orthorhombic Ba₂₄PbTh₇S₅₆ (Amm2) / r2SCAN+rVV10 / density: 4.63 g/cm³ / energy above competing phases: 26 meV/atom / cohesive energy: 5.04 eV/atom
SiB5CP5 (P3m1) / r2SCAN+rVV10 / energy of formation: -0.41 eV/atom
AgScS2 (P3m1) / r2SCAN's harmonic phonons / zero-point shift of the gap at a fixed lattice, with r2SCAN's phonons: -111 meV / shift of the gap at 300 K at a fixed lattice, with r2SCAN's phonons: -150 meV
MgTe2 (Pbca) / r2SCAN+rVV10 / net moment: 0.00 μB/atom
Co (Fm-3m), no spin / r2SCAN / volume: 9.9 Å³/atom; vs measured: Co (Fm-3m): volume 11.13 Å³/atom (291 K, diffraction)
monoclinic La₄Y₂O₉ (C2/m) / G₀W₀@r2SCAN / calculated excess of the least direct gap over the band gap by G0W0, before the exciton: 0.21 eV
rhombohedral Ca₂PbZrO₆ (R3), (10-14) facet / r2SCAN / surface energy: 1.05 J/m2
NaHfTi2Ta4Bi2 (P4/mmm) / r2SCAN / shear modulus: 33 GPa / Young's modulus: 86 GPa
orthorhombic Ac₂AlP₃ (Pnma) / r2SCAN / volume: 25.7 Å³/atom
monoclinic LuWN₃ (C2/c) / r2SCAN / volume: 14.9 Å³/atom
cubic Y₂NiRu (Fm-3m) / r2SCAN / energy of formation: -0.34 eV/atom
orthorhombic YScO₃ (Ibca) / HSE06 / calculated least direct gap: 5.64 eV
cubic Lu₃YO₆ (Ia-3), carriers: electrons / HSE06 with spin-orbit coupling where it matters, at 300 K / density-of-states mass of the electrons in HSE06: 0.45 mₑ
Si24O48(O2) (I-4m2) / r2SCAN (remark: the magnetic order is undecided) / net moment: 0.01 μB/atom
orthorhombic Pt₃Sn₂ (Cmcm), compare: mixture / PBEsol / volume in PBEsol: 18.61 Å³ per atom / formation energy in PBEsol: -0.470 eV per atom
orthorhombic Ti₁₂Si₁₇As₇ (Amm2), (001) facet / r2SCAN / surface energy: 0.89 J/m2
trigonal Ca₃Th₃F₁₆ (P321) / r2SCAN+rVV10 / volume: 13.4 Å³/atom
rhombohedral Gd₃O(CO₃)₃(OH) (R3) / HSE06 / calculated least direct gap: 6.67 eV / density: 5.56 g/cm³ / energy above competing phases: 43 meV/atom
triclinic La₄W₅ReO₂₄ (P1), nonmagnetic calculation / HSE06 / calculated band gap: 0.30 eV
orthorhombic SrGa₂O₄ (Pnma) / r2SCAN / volume: 11.0 Å³/atom; vs measured: SrGa2O4 (P21/c): volume 14.42 Å³/atom (diffraction)
tetragonal La₁₁Se₁₂S₄ (P-4) / PBEsol / density: 6.19 g/cm³ / energy above competing phases: 7 meV/atom / states at Fermi level: 0.35 per eV per atom
La2Ag2Sn3 (Cmcm) / r2SCAN / density: 7.64 g/cm³ / energy above competing phases: 9 meV/atom / cohesive energy: 3.99 eV/atom / states at Fermi level: 0.26 per eV per atom
tetragonal TiV₄WAg₂ (P4/nmm) / r2SCAN / volume: 15.1 Å³/atom
monoclinic K₃Cu₂Au₁₁ (C2/m) / r2SCAN / net moment: 0.00 μB/atom
CsLuZn2Te4 (P-3m1) / r2SCAN+rVV10 / volume: 32.8 Å³/atom
triclinic FeW₄(N₂)₂(N₃)₂₂Br (P1) / r2SCAN+rVV10 / shear modulus: 5 GPa / Young's modulus: 14 GPa
rhombohedral TmLu₃Al₈ (R3m) / PBEsol / shear modulus: 68 GPa / Young's modulus: 162 GPa
monoclinic Ni₄SnGe (P2₁/m) / r2SCAN / bulk modulus: 165 GPa
orthorhombic La₆Ni₁₀Br (Cmmm) / r2SCAN / net moment: 0.00 μB/atom
trigonal CdI (P-3m1) / HSE06 / calculated least direct gap: 2.55 eV
monoclinic Hg₃CdIn₃Ga₃Sn₄P₁₄ (C2) / r2SCAN+rVV10 / net moment: 0.00 μB/atom
hexagonal YTiNb₂S₆ (P6₃22) / r2SCAN / volume: 20.2 Å³/atom